Calculated properties

At the HSE06 level, imiterite Ag2HgS2 shows an atomic volume of 21.1 Å3/atom. Experiment gives it a volume of 20.34 Å³/atom (diffraction).
According to PBEsol, Sc2HfPd3Ge3 (Amm2) has an atomic volume of 16.6 Å3/atom.
According to LDA, Co2Ni3Ru (P4/mmm) has a DOS near EF (about ±0.4 eV) of 1.330 states/eV per atom, a degree of spin polarisation around EF of -45.97 % and a highest spin magnetic moment among all atomic sites of 1.747 Bohr magnetons.
According to MACE-MPA-0 (machine-learned potential), the (010) surface of SrMgH4 (Cmc21) (19.9 Å film) has a γ_surf of 0.50 J m⁻².
At the PBEsol+SOC level, Fe2Pt2PdNi2 (C2/m) shows a net magnetization of 1.15 Bohr magnetons per atom.
At the PBEsol+SOC level, CsInVCl6 (P312) (remark: not the ground state) shows a highest spin magnetic moment among all atomic sites of 2.520 Bohr magnetons and a largest magnitude of the atomic orbital moment μL of 0.038 Bohr magnetons.
According to r2SCAN, a neutral Zn-site vacancy (V_Zn) (site 3 of 3) in MgCdZn6S8 (P-42m) (32-atom supercell, elemental reference states) has a defect formation energy of 4.63 eV.
At the HSE06 level, the (11-20) surface of BeCdHgS3 (P3m1) (3.9-Å-thick slab) shows a mean distance to the closest neighbouring atom of 2.243 Å, a film thickness (nucleus to nucleus) of 2.637 Å and a smallest interatomic separation of 2.009 Å.